At the r2SCAN+rVV10 level, monoclinic Bi3CrAs (space group P21) shows an E_form of -0.08 eV atom⁻¹.

According to r²SCAN, Li3Co2As2Cl (space group I4/mmm) (no spin) has a theoretical band gap E_g of 0.00 eV.

According to r2SCAN+rVV10, monoclinic SnSc2Au2S4 (space group Cm) has an E_form of -1.30 eV atom⁻¹.

According to r²SCAN, orthorhombic alumina (space group Pbcn) has a mass per unit volume of 4.07 g/cm³, an E_compound − E_competing phases of 101 meV per atom and an atomization energy per atom of 6.35 eV atom⁻¹. Experimentally, Al2O3 (phase not stated) has a density of 3.986 g/cm³ (platelets) and a cohesive energy of 3076 kJ/mol (298 K, enthalpy of atomisation at 298.15 K).

According to HSE06 fit to orders, MnF3 (space group C2/c) (transition: either) has a T_ord^MFA (HSE06 total-energy mapping) of 82 K and a paramagnetic Curie temperature θ_p by energy-mapping analysis with HSE06 of 81 K. In experiments on it, the Curie-Weiss temperature is 8 K (Curie-Weiss fit above about 50 K, magnetic susceptibility).

According to r2SCAN+rVV10, monoclinic TaO5N (space group C2/c) has an E_form of -1.65 eV atom⁻¹.

At the r²SCAN level, the (011) surface plane of monoclinic Fe4LiN4 (space group P21/m) shows an electron work function of 4.47 eV.

According to r2SCAN+U, orthorhombic VFeF4 (space group Cmmm) has a total magnetic moment per atom of 0.17 Bohr magnetons per atom.

At the r2SCAN+rVV10 level, monoclinic C5H4 (space group P21/m) shows an average volume per atom of 6.2 Å^3/atom.

At the r²SCAN level, triclinic NbNa4O5 (space group P-1) shows a mass per unit volume of 3.53 g/cm³, an E_compound − E_competing phases of 62 meV per atom and an atomization energy per atom of 4.62 eV atom⁻¹.

According to r²SCAN, the (001) surface of Ca2ReO4 (space group Pbca) has an ionization potential (IP) of 2.48 eV.

According to r²SCAN, the (210) surface plane of barite (barium sulfate) has a surface energy of 0.40 J m-2.

According to r²SCAN, the (110) surface plane of monoclinic Mn8Nb3Zr (space group Cm) has a surface energy of 2.22 J m-2.

At the r²SCAN level, orthorhombic Al4ZnCu2Fe3 (space group Pmmm) shows an average volume per atom of 12.3 Å^3/atom.

According to r2SCAN+U, rock-salt cobalt(II) oxide has a saturation magnetisation μ_0M_s of 0.00 T and an energy of the lowest non-ferromagnetic order relative to the ferromagnetic state of -69 meV per magnetic atom.

According to PBEsol+DMFT at 600 K with a fixed double counting, paramagnetic, TcMnOs6 (space group P-6m2) (double counting: fixed, kelvin: 600) has a theoretical paramagnetic-phase band gap from dynamical mean-field theory of 0.0 eV, a ratio of the DMFT effective mass to the band mass of 1.20, a γ_DMFT per f.u. of 16.1 mJ/(mol K²), a maximum single-axis long-lived local moment of the paramagnetic phase from DMFT of 0.50 μB and a largest instantaneous local magnetic moment along one axis from DMFT of 2.12 μB.

According to r2SCAN+U, β-vanadium pentoxide has an average volume per atom of 11.6 Å^3/atom. When V2O5 (Pmmn) is measured, the volume is 12.65 Å³/atom (diffraction).

According to r²SCAN, trigonal TiZr2NaSe6 (space group P-31m) has a theoretical band gap E_g of 0.13 eV.

According to HSE06+D3, orthorhombic Ga2FeS5 (space group Pmn21) has an E_form of -0.68 eV atom⁻¹.

At the r²SCAN level, hexagonal Cu3RuSi3 (space group P63/mmc) shows a total magnetic moment per atom of 0.00 Bohr magnetons per atom.

According to r²SCAN, the (12-1) surface plane of monoclinic cobalt monosilicide (space group P21/c) (NSP calculation) has a surface energy of 2.18 J m-2.

At the r2SCAN+rVV10 level, orthorhombic AgPO2F2 (space group Pnma) (NSP calculation) shows a mass per unit volume of 4.38 g/cm³ and an atomization energy per atom of 4.41 eV atom⁻¹.

According to r²SCAN, NiNbO4 (space group C2/m) has an E_form of -2.08 eV atom⁻¹.

According to r²SCAN, monoclinic CuSiO (space group C2) has a total magnetic moment per atom of 0.00 Bohr magnetons per atom.